Computed values

According to rev-vdW-DF2, tetragonal YSc2N3 [I4/mmm] (+1.6% equibiaxial strain in (001)) (remark: without LO-TO splitting) has an ω_max(Γ) of 593 1/cm.
Experiment gives Si0.5Ge0.5 (diamond-type random alloy, Fd-3m) a highest zone-centre phonon of 490 cm⁻¹ (film, 300 K, Raman scattering). According to Tersoff (force field), SiGe [P3m1] (+2% uniaxial strain along [0001]) (remark: without LO-TO splitting) has an ω_max(Γ) of 498 1/cm.
At the PBEsol level, tetragonal PbSnO3 [P4mm] (remark: without LO-TO splitting) shows an ω_max(Γ) of 645 1/cm.
At the PBE+D3 level, tetragonal Ga2AlAs2Bi [I-4m2] (remark: without LO-TO splitting) shows an ω_max(Γ) of 344 1/cm.
According to r²SCAN, BaAlSn [P-6m2] (remark: without LO-TO splitting) has an ω_max(Γ) of 311 1/cm.
At the PBE level, WRu2 [P-3m1] (remark: without LO-TO splitting) shows an ω_max(Γ) of 208 1/cm.
According to PET-OMat-S (machine-learned potential), monoclinic MoCr3O8 [Pm] (remark: without LO-TO splitting) has an ω_max(Γ) of 656 1/cm.
Measurements on unstrained InP (zinc blende (B3), F-43m) find a highest zone-centre phonon of 306.9 cm⁻¹ (confocal micro-Raman). According to PBE, ZB InP (-2% equibiaxial strain in (001)) (remark: without LO-TO splitting) has an ω_max(Γ) of 293 1/cm.